DFT results

r2SCAN meta-GGA gives ordered Cs0.5Li0.5Cl in P4/nmm (remark: without LO-TO splitting) a maximum zone-center phonon frequency (no LO-TO splitting) of 380 cm⁻¹. r2SCAN meta-GGA gives pyrite-type osmium disulfide in Pa-3 (remark: without LO-TO splitting) a maximum zone-center phonon frequency (no LO-TO splitting) of 460 cm⁻¹. r2SCAN+rVV10 predicts that K2PtP2 in Cmcm (remark: without LO-TO splitting) has a maximum zone-center phonon frequency (no LO-TO splitting) of 504 cm⁻¹. r2SCAN meta-GGA gives Cu3N in Pm-3m (remark: without LO-TO splitting) a maximum zone-center phonon frequency (no LO-TO splitting) of 668 cm⁻¹. In experiments on Cu3N (cubic anti-ReO3, Pm-3m), the highest zone-centre phonon is 629.1 cm⁻¹ (film, FTIR reflectivity and transmissivity).